evGW@r2SCAN run on Y2O2BrI [P4mm], substitutional Se impurity at the Br site, substitution level 1/4 finished: theoretical largest energy gap near the Fermi level = 2.917 eV, theoretical energy separation between the highest filled and lowest empty states = 2.298 eV
GW (G0W0 from r2SCAN) run on AgAlO2 [P63/mmc], Au substituting for Ag, 1 in 8 finished: theoretical largest energy gap near the Fermi level = 2.537 eV, theoretical energy separation between the highest filled and lowest empty states = 2.537 eV [observed: undoped AgAlO2 (β, cristobalite type): band gap 2.95 eV]
HSE06 hybrid DFT run on YSc6InN8 [C2/m] finished: theoretical largest energy gap near the Fermi level = 1.425 eV, theoretical energy separation between the highest filled and lowest empty states = 1.425 eV
r2SCAN meta-GGA run on AcPtI, substitutional Br impurity at the I site in a sheet, 5.56% Br doping finished: theoretical largest energy gap near the Fermi level = 1.028 eV, theoretical energy separation between the highest filled and lowest empty states = 1.028 eV
r2SCAN meta-GGA run on zinc-blende GaP [F-43m], Na substituting for Ga, 12.5% Na finished: theoretical largest energy gap near the Fermi level = 1.357 eV, theoretical energy separation between the highest filled and lowest empty states = 1.357 eV [observed: undoped GaP (zincblende, F-43m): band gap 2.3 eV (300 K)]
HISS run on MgSnAt4, neutral Sn vacancy in a sheet, 36 atoms per supercell finished: theoretical largest energy gap near the Fermi level = 2.473 eV
mBEEF run on MgPb3S4 [C2/m] finished: theoretical largest energy gap near the Fermi level = 0.571 eV, theoretical energy separation between the highest filled and lowest empty states = 0.571 eV
HSE06 hybrid DFT run on Pb6S5Se [P-3m1], neutral S vacancy (site 1 of 3), 36 atoms per supercell finished: theoretical largest energy gap near the Fermi level = 0.520 eV, theoretical energy separation between the highest filled and lowest empty states = 0.520 eV
DFT-LDA run on chalcopyrite magnesium germanium diphosphide, substitutional Bi impurity at the P site, substitution level 1/20 finished: theoretical largest energy gap near the Fermi level = 1.170 eV, theoretical energy separation between the highest filled and lowest empty states = 1.170 eV [observed: undoped MgGeP2 (sphalerite, F-43m): band gap 2.0 eV]
optPBE-vdW run on Hf2PtS6 [P-3m1], I substituting for S (site 3 of 3), 1 in 24 finished: theoretical largest energy gap near the Fermi level = 0.725 eV, theoretical energy separation between the highest filled and lowest empty states = 0.000 eV
r2SCAN meta-GGA run on SnGe2SiSe8 [P2], substitutional In impurity at the Ge site (site 2 of 2), substitution level 1/8 finished: theoretical largest energy gap near the Fermi level = 1.876 eV, theoretical energy separation between the highest filled and lowest empty states = 0.000 eV
r2SCAN meta-GGA run on Ga6Al9As2P10Sb3 [C2], near configuration finished: theoretical largest energy gap near the Fermi level = 1.144 eV, theoretical energy separation between the highest filled and lowest empty states = 1.144 eV
HSE06 hybrid DFT run on YSc2AlN4 [C2/m], neutral Sc vacancy, 32 atoms per supercell (remark: doubtful: the moment doesn't fit the electron count, so bands are partly filled on this k-mesh) finished: theoretical largest energy gap near the Fermi level = 0.824 eV, theoretical energy separation between the highest filled and lowest empty states = 0.000 eV, net spin magnetisation per cell = 2.25 μ_B, maximum site-projected spin moment = 0.501 μ_B
HISS run on BiSb2GaSe6, 2D sheet finished: theoretical largest energy gap near the Fermi level = 1.306 eV, theoretical energy separation between the highest filled and lowest empty states = 1.306 eV
DD-r2SCANH run on MgTiF6 (magnesium fluorotitanate) [R-3], substitutional Sb impurity at the Ti site, substitution level 1/4 finished: theoretical largest energy gap near the Fermi level = 5.423 eV, theoretical energy separation between the highest filled and lowest empty states = 4.513 eV, net spin magnetisation per cell = 1 μ_B, maximum site-projected spin moment = 0.272 μ_B
r2SCAN+D3(BJ)-ATM run on Ag2ZnSnSTe3 [Cm], substitutional I impurity at the Te site (site 2 of 2), substitution level 1/12 finished: theoretical largest energy gap near the Fermi level = 0.240 eV, theoretical energy separation between the highest filled and lowest empty states = 0.000 eV
r2SCAN+rVV10 run on CaCu3O4 [Cmmm], substitutional S impurity at the O site, 25% S doping (remark: doubtful: the moment doesn't fit the electron count, so bands are partly filled on this k-mesh) finished: theoretical largest energy gap near the Fermi level = 0.226 eV, theoretical energy separation between the highest filled and lowest empty states = 0.000 eV
DD-PBE0 run on Pb4Cd3S5Te2 [P1], neutral Te-on-Pb antisite defect (site 2 of 4), 28 atoms per supercell finished: theoretical largest energy gap near the Fermi level = 0.763 eV, theoretical energy separation between the highest filled and lowest empty states = 0.763 eV
HSE06 hybrid DFT run on wurtz-stannite Cu2HgSiSe4, substitutional Mo impurity at the Cu site, substitution level 1/8 finished: theoretical largest energy gap near the Fermi level = 0.281 eV, theoretical energy separation between the highest filled and lowest empty states = 0.000 eV
HSE06 hybrid DFT run on Mo2SSe2Te [Pmn21] finished: theoretical largest energy gap near the Fermi level = 0.813 eV, theoretical energy separation between the highest filled and lowest empty states = 0.813 eV
PBE0 run on Sr4HgPb2 [R-3m], Sc substituting for Sr (7-fold site), 1 in 16 (remark: doubtful) finished: theoretical largest energy gap near the Fermi level = 0.805 eV, theoretical energy separation between the highest filled and lowest empty states = 0.805 eV, net spin magnetisation per cell = 1 μ_B
r2SCAN meta-GGA run on chalcopyrite-type CuPN2, substitutional Nb impurity at the Cu site, substitution level 1/10 finished: theoretical largest energy gap near the Fermi level = 0.780 eV, theoretical energy separation between the highest filled and lowest empty states = 0.204 eV
ωB97X run on chalcopyrite silver indium disulfide [I-42d] finished: theoretical largest energy gap near the Fermi level = 5.662 eV, theoretical energy separation between the highest filled and lowest empty states = 5.662 eV [observed: band gap 1.87 eV (tetragonal chalcopyrite)]
HSE06 hybrid DFT run on GaAl6BN8 [F-43m] finished: theoretical largest energy gap near the Fermi level = 4.488 eV, theoretical energy separation between the highest filled and lowest empty states = 4.488 eV
HSE06 hybrid DFT run on Gd6AsO8 [Cm], far configuration finished: theoretical largest energy gap near the Fermi level = 2.654 eV, theoretical energy separation between the highest filled and lowest empty states = 2.654 eV, net spin magnetisation per cell = 84 μ_B, maximum site-projected spin moment = 6.930 μ_B
DD-r2SCANH+SOC run on Bi2Al4O9 [Pbam] finished: theoretical largest energy gap near the Fermi level = 5.085 eV, theoretical energy separation between the highest filled and lowest empty states = 5.085 eV
HSE06 hybrid DFT run on TiSiC2 [P-4m2], substitutional P impurity at the C site, 3.12% P doping finished: theoretical largest energy gap near the Fermi level = 1.496 eV, theoretical energy separation between the highest filled and lowest empty states = 0.000 eV
HISS run on wurtzite ZnTe [P63mc], Mo substituting for Zn, 1 in 18 (remark: doubtful: a missing or small moment may come from starting with too little spin, or none) finished: theoretical largest energy gap near the Fermi level = 2.032 eV, theoretical energy separation between the highest filled and lowest empty states = 2.032 eV [observed: ZnTe (P63mc): band gap 2.3 eV (nanostructure, micro-photoluminescence of single nanowires at room temperature)]
N12-SX run on Si2Te, 2D sheet finished: theoretical largest energy gap near the Fermi level = 0.402 eV, theoretical energy separation between the highest filled and lowest empty states = 0.402 eV
HSE06 hybrid DFT run on InAl4P2As3 [I-4m2], substitutional Cd impurity at the In site, substitution level 1/5 finished: theoretical largest energy gap near the Fermi level = 1.642 eV, theoretical energy separation between the highest filled and lowest empty states = 0.000 eV, maximum site-projected spin moment = 0.077 μ_B
HSE06 hybrid DFT run on Cu2CdGeTe4 [I-42m] finished: theoretical largest energy gap near the Fermi level = 0.756 eV, theoretical energy separation between the highest filled and lowest empty states = 0.756 eV
HSE06 hybrid DFT run on scheelite-type scandium orthovanadate [I41/a], substitutional Cd impurity at the vanadium site, substitution level 1/4 (remark: doubtful: a hybrid seldom loses a moment, so this one has probably kept a false state from its start) finished: theoretical largest energy gap near the Fermi level = 2.578 eV, theoretical energy separation between the highest filled and lowest empty states = 0.000 eV, net spin magnetisation per cell = 0.000 μ_B, maximum site-projected spin moment = 0.000 μ_B [observed: undoped ScVO4 (I41/amd): optical gap 3.49 eV (77 K, lowest band of the luminescence excitation spectrum)]